Task: estimate the r²SCAN0 result for Ag2PdO2 (Immm, no. 71).
Answer: cell parameter a 3.004 Å, lattice constant b 4.514 Å and cell length c 10.019 Å
Experiment gives Ag2PdO2 (Immm) a = 3.008 Å (X-ray powder diffraction, on the paper's own axes).

Q: What does RPBE give for andradite (Ca3Fe2Si3O12)?
A: The spin magnetic moment of Fe is 3.88 μ_B.

Task: estimate the PBE0 result for cotunnite-type tin(II) chloride (Pnma, no. 62) (after r2SCAN+rVV10 structural relaxation).
Answer: calculated min. direct gap 4.86 eV
As measured, it has a band gap of 3.9 eV (300 K, diffuse reflectance).

Q: What does DFT-r2SCAN give for eitelite Na2Mg(CO3)2?
A: The calculated energy gap is 5.28 eV.

Task: estimate the revTPSS result for Hg3AsS4Br (P6_3mc, no. 186).
Answer: enthalpy of formation -0.20 eV atom⁻¹

Task: estimate the r²SCAN+rVV10 result for iron(II) aluminate spinel.
Answer: bulk modulus K 211 GPa
Experiment gives it a bulk modulus of 210.3 GPa (single crystal, MHz ultrasonics).

Q: What does B3LYP give for Na2CdGe2S6 (Cc, no. 9) (at the r2SCAN geometry)?
A: The calculated min. direct gap is 3.68 eV.

Task: estimate the PBE0 result for diberyllium carbide (Be2C) (Fm-3m, no. 225).
Answer: atomic volume 6.7 Å3/atom
In the lab, it shows a volume of 6.77 Å³/atom (diffraction).

Task: estimate the optB88-vdW result for Ba2GdInTe5 (Cmc2_1, no. 36).
Answer: spin magnetic moment of Gd 6.89 μ_B

Q: What does HSE06+D3 give for muriate of potash (KCl)?
A: The total (electronic + ionic) dielectric constant is 4.6.
Experimentally, it has a static permittivity of 4.8 (293 K, 1 MHz to 10 GHz).

Task: estimate the HSEsol result for NdAlGe (I4_1md, no. 109).
Answer: Debye characteristic temperature 378 K

Task: estimate the vdW-DF-cx result for calcite-type cadmium(II) carbonate.
Answer: enthalpy of formation -1.42 eV atom⁻¹
In the lab, CdCO3 (R-3c) shows a formation enthalpy of -750.6 kJ/mol, or -1.556 eV/atom (otavite, 298 K).

Q: What does PBE+U give for α-manganese(II) molybdate (remark: in its own antiferromagnetic order)?
A: The magnetic moment per atom is 0.00 μ_B/atom.

Task: estimate the LAK result for LuNi (Pnma).
Answer: enthalpy of formation -0.34 eV atom⁻¹
Experiment gives LuNi (Pnma) a formation enthalpy of -95 kJ/mol (give or take 0.023, by high-temperature direct synthesis calorimetry).

Q: What does revTPSS give for alpha-trizinc diphosphide (P4_2/nmc, no. 137)?
A: The calculated min. direct gap is 0.33 eV.
As measured, it has a band gap of 1.5 eV.

Task: estimate the DFT-PBEsol result for chromium monoarsenide (CrAs) (Pnma, no. 62).
Answer: bulk modulus K 108 GPa

Task: estimate the BEEF-vdW, with its ensemble's spread result for nickelphosphide (trinickel phosphide).
Answer: enthalpy of formation -0.41 eV atom⁻¹
When it is measured, the formation enthalpy is -220 kJ/mol, or -0.57 eV/atom.

Q: What does PET-MAD (a learned potential that was trained on r²SCAN), at its own relaxed structure and not DFT's give for β-PbO2 (P42/mnm)?
A: The atomic volume is 14.2 Å3/atom.
When it is measured, the volume is 13.87 Å³/atom (diffraction).

Q: What does DFT-PBEsol give for α-beryllium dichloride?
A: The atomic volume is 25.9 Å3/atom.
Measurements on BeCl2 (Ibam) find a volume of 22.58 Å³/atom (diffraction).

Task: estimate the HSE06+D3 result for lanthanum hexaboride (LaB6) (Pm-3m, no. 221).
Answer: bulk modulus K 191 GPa
In the lab, it shows a bulk modulus of 173 GPa (CaB6 type).

Task: estimate the RPBE result for zirconium(III) iodide (ZrI3) (Pmmn, no. 59) (remark: it relaxed far from the starting structure).
Answer: enthalpy of formation -1.00 eV atom⁻¹
In the lab, ZrI3 (phase not stated) shows a formation enthalpy of -397.48 kJ/mol, or -1.0299 eV/atom (298 K).

Q: What does DFT-PBE give for TiFe (Pm-3m, no. 221)?
A: The cell parameter a is 2.954 Å.
When TiFe (Pm-3m) is measured, a = 2.976 Å (bcc).

Q: What does vdW-DF3-opt2 give for pyrochlore Y2Ti2O7 (Fd-3m)?
A: The bulk modulus K is 196 GPa.
In the lab, it shows a bulk modulus of 170.7 GPa (single crystal, resonant ultrasound spectroscopy).

Q: What does BLYP give for Zr5Ge3 (P63/mcm)?
A: The cell parameter a is 8.199 Å and the cell length c is 5.716 Å.
In the lab, it shows a = 7.99 Å.

Q: What does r²SCAN-L give for trizinc diarsenide (Zn3As2) (P4_2/nmc, no. 137)?
A: The enthalpy of formation is -0.18 eV atom⁻¹.
In the lab, it shows a formation enthalpy of -0.282 eV/atom.

Q: What does r²SCAN0 give for marcasite-type ruthenium diphosphide (Pnnm, no. 58) (at the r2SCAN geometry)?
A: The calculated energy gap is 1.80 eV.
When RuP2 (Pnnm) is measured, the optical gap is 0.8 eV (single crystal, 298 K, contains 0.85 wt% Sn from flux, optical absorption edge).

Task: estimate the rVV10 result for Magnéli phase W10O29.
Answer: cell parameter a 12.204 Å, lattice constant b 3.826 Å, cell length c 23.950 Å and beta 94.44 degrees
Experiment gives W10O29 (P2/m) a = 12.08, b = 3.782, c = 23.62 Å (polycrystal, powder X-ray diffraction, on the paper's own axes).

Task: estimate the BEEF-vdW result for CdI2-type GeI2 (P-3m1).
Answer: calculated min. direct gap 2.28 eV
Experimentally, it has a band gap of 2.59 eV (optical measurement).

Q: What does PBE+D3 give for Ni2ZrAl (Fm-3m)?
A: The atomic volume is 13.9 Å3/atom.

Q: What does BEEF-vdW give for EuGe2-type strontium digermanide?
A: The cell parameter a is 4.197 Å and the cell length c is 5.219 Å.
When SrGe2 (P-3m1) is measured, a = 4.104, c = 5.165 Å (experimental value quoted from Evers et al.).

Task: estimate the optB86b-vdW result for zinc(II) selenide (ZnSe).
Answer: shear modulus (isotropic average) 27.1 GPa, polycrystalline Young's modulus E 70.7 GPa, orientation-averaged Poisson's ratio 0.306, single-crystal elastic constant C11 82.8 GPa, single-crystal elastic constant C12 49.6 GPa and single-crystal elastic constant C13 49.6 GPa
Experiment gives it a shear modulus of 28.9 GPa (polycrystal, ultrasonic pulse-echo overlap), a Young's modulus of 71 GPa (polycrystal), a Poisson's ratio of 0.28 (polycrystal, CVD), a C11 of 80.96 GPa (cubic, single crystal, 298 K, constant E) and a C12 of 49.8 GPa (cubic).

Q: What does RPBE give for strontium dinitrate (Sr(NO3)2) (Pa-3, no. 205)?
A: The single-crystal elastic constant C33 is 24.0 GPa, the single-crystal elastic constant C44 is 7.7 GPa and the single-crystal elastic constant C66 is 7.7 GPa.
Measurements on Sr(NO3)2 (Pa-3) find a C44 of 15.84 GPa (298 K).